Calculated properties

According to GGA-PBE, zirconium-site niobium (site 1 of 3) in ZrSiC2 (space group P3m1) (8.33% Nb doping) has a lattice constant a of 3.316 Å, a lattice constant c of 16.82 Å, a mean distance from the doped site to its 4 nearest neighbours of 2.057 Å and a change in volume per atom of -0.593 %.
At the GGA-PBE level, InGaO3 (space group R32) shows a lattice constant a of 5.345 Å and a lattice constant c of 14.12 Å.
According to GGA-PBE, Mn3Ni3AsP2 (space group P-6) (remark: not the ground state) has a lattice constant a of 5.961 Å and a lattice constant c of 3.491 Å.
According to PBE+D3(BJ), SnPtS2Se2 (space group C2/m) has a lattice constant a of 12.21 Å, a lattice constant b of 3.731 Å, a lattice constant c of 6.416 Å, a density of 7.009 g/cm³, a mean distance to the nearest neighbour of 2.472 Å and a β of the conventional cell of 119.7 °.
According to PBE+D3(BJ), Hf2ZrSe6 (space group P-3m1) has a lattice constant a of 3.725 Å and a lattice constant c of 18.18 Å.
At the GGA-PBEsol level, a (100) film of RuCo2 (about 9 Å thick ({10-12} on the underlying hexagonal axes)) shows a lattice constant a of 2.581 Å, a lattice constant b of 5.914 Å, a mean distance to the nearest neighbour of 2.408 Å and a height between the outermost atoms of 7.556 Å.
According to GGA-PBEsol, GaAlAs2 (space group P3m1) has a lattice constant a of 4.011 Å, a lattice constant c of 13.20 Å, a density of 4.453 g/cm³, a mean distance to the nearest neighbour of 2.460 Å and a shortest distance between two atoms of 2.456 Å.
According to r2SCAN+D3(BJ), In2GaSeS3 (space group P3m1) has a lattice constant a of 3.946 Å and a lattice constant c of 12.79 Å.
According to r²SCAN, ThOs2Si2 (space group I4/mmm) has a lattice constant a of 4.225 Å and a lattice constant c of 9.758 Å. In the lab, it shows a = 4.19 Å.
According to r²SCAN, tellurium-site phosphorus (site 2 of 3) in Be2Zn3Se2Te3 (space group Cm) (substituted fraction x = 1/9) has a lattice constant a of 6.946 Å, a lattice constant b of 4.013 Å, a lattice constant c of 16.78 Å, a mean distance from the doped site to its 4 nearest neighbours of 2.283 Å and a change in volume per atom of -3.164 %.
At the GGA-PBE level, Ru5Pt (space group P-6m2) (with +1.5% equibiaxial strain applied parallel to (0001)) shows a lattice constant a of 2.776 Å and a lattice constant c of 12.93 Å.
According to GGA-PBE, Cs2MnS2 (space group Ibam) has a lattice constant a of 7.447 Å, a lattice constant b of 14.00 Å, a lattice constant c of 6.537 Å, a density of 3.752 g/cm³, a mean distance to the nearest neighbour of 2.900 Å and a mean distance from Mn to its 4 nearest neighbours of 2.455 Å. In experiments on it, a = 7.589, b = 13.781, c = 6.414 Å (diffraction, on the paper's own axes).